Sr3NiIrO6 (R-3c, #167)
functional: GGA-PBE
remark: doubtful: it includes the strain energy of another functional's geometry
E_f: -2.01 eV atom⁻¹

B3 zinc(II) oxide, +3.6% shear strain between [001] and [110]
functional: DFT-LDA
calculated direct band gap: 0.602 eV
experiment: unstrained ZnO (zinc blende, F-43m): band gap 3.27 eV

In4As3P (P-43m, #215)
functional: DFT-LDA
E_f: -0.21 eV atom⁻¹

Sc2In3AlN6 (Fmmm), Fmmm order with 50% unlike pairs
functional: RPBE
calculated E_g: 0.95 eV

ScAlSi2O7 (C2, #5)
functional: GGA-PBE
E_f: -2.97 eV atom⁻¹

CaMg2Bi2 (P-3m1)
functional: r2SCAN+D4
cell volume per atom: 29.8 A^3/atom
experiment: volume 29.57 Å³/atom (173 K, diffraction)

RuCu (Pm-3m, #221)
functional: GGA-PBEsol
ρ: 11.02 g cm⁻³
average nearest-neighbor distance: 2.525 angstrom
unit cell dimension a: 2.916 angstrom
mean Ru-site bond distance (CN = 8): 2.525 angstrom

TiNi2AuZn2 (P4mm, #99), -0.8% biaxial strain in the (100) plane
functional: WC
calculated E_g: 0.00 eV

Co2IrAl (C2/m), on the lattice of Co2NiAl
functional: GGA-PBE
DOS near E_F (about ±0.2 eV): 0.925 states/eV per atom
average Fermi velocity: 2.818 10⁵ m/s

SrGaNO2 (P4/mmm, #123)
functional: r²SCAN
DOS near E_F (about ±0.2 eV): 1.002 states/eV per atom

InScO3 (P6_3/mmc, #194), -1% biaxial strain in the (0001) plane
functional: MACE-MPA-0 (machine-learned potential)
cell volume per atom: 13.0 A^3/atom

LaCr4Cu3O12 (Immm, #71)
functional: r²SCAN
maximum atom-resolved spin moment: 2.650 μ_B
experiment: LaCr4Cu3O12 (Im-3): ordered moment 1.6 μB (for Cr, 5 K, neutron powder diffraction)